Simulation summary

rhombohedral GaSb$_3$Se$_4$Te$_2$ (R3m), cell parameters taken from ScSb$_3$Se$_4$Te$_2$ by PBE+D3(BJ) (remark: doubtful) => density of states N(E) averaged over approximately E$_F$ ± 0.2 eV 0.078 states/eV per atom
t-Se by vdW-DF => volume per atom 29.7 Å^3/atom [experimental value: volume 27.10 Å³/atom (diffraction)]
tetragonal ZrSi$_5$N$_8$ (I$\bar{4}$), cell parameters taken from GeSi$_5$N$_8$ by LDA => computed E$_g$^dir 3.376 eV
tetragonal ScNbO$_4$ (P$\bar{4}$m2) by GW (G₀W₀@PBE) => computed energy band gap 3.03 eV [experimental value: ScNbO4 (monoclinic wolframite-type, P2/c): band gap 4.8 eV (powder, UV-vis diffuse reflectance)]
β-Ga2O3 (C2/m), +1% uniaxial strain along [010] by HSE06@PBE => computed E$_g$^dir 3.622 eV [experimental value: unstrained Ga2O3 (β, C2/m): smallest direct gap 4.9 eV (ARPES)]
RuSe2 (P-3m1) by PBE+D3(BJ) => D$_{calc}$ 7.624 g/cm3, average nearest-neighbor distance 2.482 Å, unit-cell parameter a 3.536 Å, length of lattice vector c 5.210 Å, shortest Ru–X distance (X any atom) 2.482 Å [experimental value: RuSe2 (pyrite, Pa-3): density 8.25 g/cm³]
hexagonal Ta$_9$Co$_2$S$_6$ (P$\bar{6}$2m), +1.5% biaxial strain in (0001), no Poisson relaxation by SevenNet-0 (machine-learned potential) => strain energy per atom 4.991 meV atom⁻¹, mean biaxial stress (tension positive) 2.805 GPa
tetragonal HfWS$_5$ (I4mm), pressurized to 3 GPa by PBE => density of states N(E) averaged over approximately E$_F$ ± 0.2 eV 0.454 states/eV per atom